First-principles data

When ilmenite-type lithium metatantalate is calculated with HSE06, the calculated band gap is 6.1 eV. In the lab, LiTaO3 (R3c) shows a band gap of 4.5 eV (UV absorption edge).
We ran HSE06 on changchengite (BiIrS) and found that its calculated band gap is 1.4 eV.
When Zr2Co (I4/mcm) is calculated with r2SCAN, the calculated band gap is 0.0 eV. In the lab, it shows a band gap of 0 eV (a metal, no gap).
When NaAu3Ga2Al2S8 (No. 55) is calculated with r2SCANh, the calculated band gap is 2.9 eV.
When Zn2SnGeN4 (Pmn21) is calculated with r2SCANh, the calculated band gap is 1.8 eV.
When AuAlSnTe4 (No. 74) is calculated with HSE06+D3, the calculated band gap is 0.0 eV.
When Zn2S (No. 205) is calculated with HSE06, the calculated band gap is 0.0 eV.
When cadmium diarsenide (CdAs2) (No. 14) is calculated with HSE06, the calculated band gap is 0.6 eV. In experiments on CdAs2 (I4122), the band gap is 1.0 eV (298 K).
We ran HSE06 on Ti2PoO6 (No. 15) and found that its calculated band gap is 3.0 eV.
We ran DD-RSH-CAM with spin-orbit coupling on TlYS2 (No. 166) and found that its calculated band gap is 2.2 eV.
When Te8S (C2) is calculated with HSE06, the calculated band gap is 0.8 eV.
We ran DD-r2SCANH with spin-orbit coupling on PbSi2O6 (C2/c) and found that its calculated band gap is 4.6 eV.
We ran an optimally tuned hybrid with spin-orbit coupling on ordered Cd0.5Zn0.5Se0.5S0.5 (No. 160) and found that its calculated band gap is 2.0 eV. In experiments on Cd0.5Zn0.5Se0.5S0.5 (wurtzite, P63mc), the band gap is 2.45 eV (film, 300 K, optical transmission).
When CuBe3CoO5 (No. 160) is calculated with r2SCAN+U, the calculated band gap is 2.7 eV.
We ran HSE06 on Cu3Au3Nb2Se8 (No. 16) and found that its calculated band gap is 1.7 eV.
We ran HSE06 on Ba2PbTi4SnO12 (No. 25) and found that its calculated band gap is 2.7 eV.
We ran r2SCAN on calcium pyrovanadate (Ca2V2O7) (No. 46) and found that its calculated band gap is 2.1 eV. In experiments on Ca2V2O7 (P-1), the band gap is 2.67 eV (powder, UV-visible absorption edge).
We ran HSE06 on iron thiogermanate (Fe2GeS4) (No. 121) and found that its calculated band gap is 2.6 eV. Experiment gives Fe2GeS4 (Pnma) a band gap of 1.36 eV (direct).
We ran r2SCAN+rVV10 on ordered HgTe0.25Se0.25S0.5 (No. 121) and found that its calculated band gap is 0.0 eV.
We ran r2SCAN+D4 on Hf3As2Se9 (No. 157) and found that its calculated band gap is 0.5 eV.
When Na7Ca2Pd (No. 63) is calculated with r2SCAN, the calculated band gap is 0.0 eV.
We ran HSE06 on PbNd3MgSb3O14 (No. 166) (remark: 4f levels left out) and found that its calculated band gap is 3.1 eV.
When CuAu-ordered CuInS2 (P-4m2) is calculated with HSE06, the calculated band gap is 1.2 eV. Measurements on CuInS2 (phase not stated) find a band gap of 1.55 eV (77 K).
When Ba3Bi2TeO9 (No. 165) is calculated with HSE06, the calculated band gap is 3.1 eV.
When GeSiHI (No. 156) is calculated with HSE06, the calculated band gap is 1.4 eV.
When TlAlSe3 (No. 9) is calculated with DD-r2SCANH with spin-orbit coupling, the calculated band gap is 1.5 eV.
When ordered AgGa0.5Al0.5Se2 (No. 82) is calculated with r2SCAN+rVV10, the calculated band gap is 1.3 eV.
When yttrium oxyselenide (Y2O2Se) (No. 139) is calculated with HSE06, the calculated band gap is 3.0 eV.
When scandium orthoniobate (ScNbO4) (No. 80) is calculated with HSE06, the calculated band gap is 3.9 eV. As measured, ScNbO4 (P2/c) has an optical gap of 4.8 eV (from a fit with excitons, not a Tauc plot, at room temperature, by diffuse reflectance, on a powder).
We ran r2SCAN0 on K2Hf3O6(O2) (No. 11) and found that its calculated band gap is 5.0 eV.
When Fe3Cr3W8N16 (No. 166) is calculated with HSE06, the calculated band gap is 0.0 eV.
We ran HSE06 on Ag3ZrTeI5 (No. 8) and found that its calculated band gap is 2.0 eV.